DFT results

La2SSe2 (P-6m2), -1.2% biaxial strain in the (10-10) plane by PET-MAD-S 1.6+D3(BJ) (machine-learned potential) (remark: without LO-TO splitting) → top optical phonon 318 cm⁻¹
cubic SrTiO3 (Pm-3m), biaxially strained by +2% in the (001) plane by DFT (PBEsol) (remark: without LO-TO splitting) → top optical phonon 535 cm⁻¹ [measured: unstrained SrTiO3 (cubic perovskite, Pm-3m): highest zone-centre phonon = 546.1 cm⁻¹ (single crystal, 300 K, FTIR reflectivity)]
YHg (Pm-3m) by WC (remark: without LO-TO splitting) → top optical phonon 103 cm⁻¹
Li5Sn7 (I4mm) by PET-MAD-S 1.6 (machine-learned potential) (remark: without LO-TO splitting) → top optical phonon 390 cm⁻¹
AuLi (Pm-3m), using the PdLi cell parameters by PET-OMat-S (machine-learned potential) (remark: without LO-TO splitting) → top optical phonon 404 cm⁻¹
ZnO (F-43m), biaxially strained by +3% in the (111) plane by PET-OMat-S (machine-learned potential) (remark: without LO-TO splitting) → top optical phonon 346 cm⁻¹ [measured: unstrained ZnO (P63mc): highest zone-centre phonon = 551.7 cm⁻¹ (single crystal, 10 K, inelastic neutron scattering)]
Na2CoGaO4 (P-3m1) by SevenNet-0 (machine-learned potential) (remark: without LO-TO splitting) → top optical phonon 517 cm⁻¹
L12 MnPt3 (Pm-3m), at 3 GPa by DFT (PBE) (remark: without LO-TO splitting) → top optical phonon 205 cm⁻¹
TiWRuAl2 (I4mm) by DFT (PBEsol) (remark: without LO-TO splitting) → top optical phonon 379 cm⁻¹
Sr2CuTeO6 (Fm-3m) by DFT (PBE) (remark: without LO-TO splitting) → top optical phonon 556 cm⁻¹ [measured: Sr2CuTeO6 (I4/m): highest zone-centre phonon = 750.6 cm⁻¹ (polycrystal, 295 K, Raman)]
AgO4I (I-42m), under biaxial strain of +1% in the (001) plane, other dimensions fixed by MACE-MPA-0+D3(BJ) (machine-learned potential) (remark: without LO-TO splitting) → top optical phonon 748 cm⁻¹
KNbH3 (Pm-3m), biaxially strained by +2% in the (111) plane by DFT (r2SCAN) (remark: without LO-TO splitting) → top optical phonon 1262 cm⁻¹
Li8PtO6 (R-3), pressurized to 10 GPa by DFT (PBEsol) (remark: without LO-TO splitting) → top optical phonon 746 cm⁻¹
NiAs-type TiS by DFT (PBEsol) (remark: without LO-TO splitting) → top optical phonon 364 cm⁻¹
Sc4InAlN6 (C2/m) by DFT (PBE) (remark: without LO-TO splitting) → top optical phonon 662 cm⁻¹
In4TeSe2S (P3m1) by PBE+D3(BJ) (remark: without LO-TO splitting) → top optical phonon 244 cm⁻¹